GGA-PBE predicts that NaV2O4 [#15] has a spin moment of V of 1.00 μB.
vdW-DF3-opt2 predicts that B2 CuZn has a volume of 12.7 Å³ per atom. Experiment gives it a volume of 12.77 Å³/atom (diffraction).
HSE gives pyrophanite (manganese titanate) [#148] (remark: without LO-TO splitting) a highest zone-center phonon frequency of 700 cm⁻¹. In experiments on MnTiO3 (R-3), the highest zone-centre phonon is 684 cm⁻¹ (ilmenite, ceramic, 300 K, Raman spectroscopy).
BLYP gives scheelite zirconium germanate a lattice constant a of 4.952 Å and a lattice constant c of 10.846 Å. In experiments on it, a = 4.87, c = 10.57 Å (scheelite type).